Simulation summary

Compound & Symmetry & System & Functional & Remark & Calculated energy band gap [eV] & observed \\
\hline
dhcp Co & - & (10-10) facet, film 8.6 angstroms in thickness & RPBE & - & 0.0 & bulk Co (phase not stated): band gap 0 eV (a metal, no gap) \\
In3As2Sb & I-4m2, No. 119 & (100) facet, film 8.8 angstroms in thickness & r2SCAN & - & 0.9 & - \\
ordered Sn0.5Si0.5O2 & C222_1, No. 20 & - & HSE06@PBE & - & 4.8 & - \\
ZrGeSi & F222 & - & r2SCAN+rVV10+SOC & - & 0.0 & - \\
LiBiCl2Br2 & Cmmm, No. 65 & two-dimensional crystal, layer count 1 & PBE+D3(BJ) & - & 3.1 & - \\
MnSnH3 & Cmcm, No. 63 & two-dimensional crystal, layer count 1 & LDA & - & 0.0 & - \\
GeSi2N4 & P2_1/m, No. 11 & (010) facet, film 6.0 angstroms in thickness & HSE06@PBE & - & 2.8 & - \\
ordered In0.25Ga0.75Sb0.25P0.75 & R3m, No. 160 & - & PBE0 & - & 1.7 & - \\
VW2Si6 & C2/m, No. 12 & - & r2SCAN+SOC & - & 0.0 & - \\
WAl5 & P6_322, No. 182 & (10-10) facet, film 12.6 angstroms in thickness & r2SCAN & - & 0.0 & - \\
MgCl2 & Pmma, No. 51 & - & HSE06 & - & 5.8 & MgCl2 (R-3m): band gap 7.5 eV (estimated from Cl K X-ray emission and absorption spectra) \\
Zn2CdS3 & Cmc2_1, No. 36 & - & HSE06@PBE & - & 2.8 & - \\
YBiAlGaO6 & R3 & - & PBEsol & - & 2.9 & - \\
PbI2 & P4_2/mnm, No. 136 & (001) facet, film 11.8 angstroms in thickness & HSE06@PBE & - & 2.5 & bulk PbI2 (hexagonal, P-3m1): band gap 2.3 eV (300 K, direct) \\
BiCuSeO & P4/nmm & (100) surface, 7.9 Å film & HSEsol & - & 1.2 & bulk BiCuSeO (tetragonal ZrCuSiAs type, P4/nmm): band gap 0.8 eV (powder, 300 K, UV-Vis diffuse reflectance) \\
alpha-quartz SiO2 & P3_221, No. 154 & (0001) facet, film 5.5 angstroms in thickness & PBE & - & 3.5 & bulk SiO2 (quartz, P3121): band gap 9.0 eV (approximate) \\
ordered Si0.5Ge0.5 & R-3m, No. 166 & (11-20) facet, slab thickness 9.9 Å, H-passivated & HSE06 & - & 1.6 & Si0.5Ge0.5 (alloy, amorphous): optical gap 1.43 eV (film, hydrogenated a-Si,Ge:H, about 50 at.% Ge, magnetron sputtered, Tauc plot) \\
trigonal YOF & - & (0001) facet, film 18.8 angstroms in thickness & revPBE & - & 4.8 & bulk YOF (R-3m): band gap 7.2 eV (powder) \\
ordered Hf0.5Zr0.5C & R-3m, No. 166 & (10-10) facet, film 3.8 angstroms in thickness & PBEsol & - & 0.4 & - \\
monoclinic NaOH & P21/m & (010) surface, 10.1 Å film & HSE06@PBE & - & 4.3 & - \\
PbSnSSe & R3m, No. 160 & - & HSE06 & doubtful: the step to a band edge, which was taken from another method's bands, may not hold here & 0.0 & - \\
TiGe2O6 & C2, No. 5 & - & PBE & - & 4.0 & - \\
CrFe2 & - & film, in (10-10) orientation,, around 10 Å thick, {211} surface in the parent cubic setting, substitutional Mn on the outermost Fe sites & PBEsol & doubtful & 0.0 & - \\
chalcopyrite ZnSiP2 & I-42d & (110) surface, 5.7 Å film & HSE06@PBE & - & 0.9 & bulk ZnSiP2 (I-42d): band gap 2.14 eV (124 K, pseudodirect or indirect, weak, E perpendicular to c, possibly defect-related, absorption) \\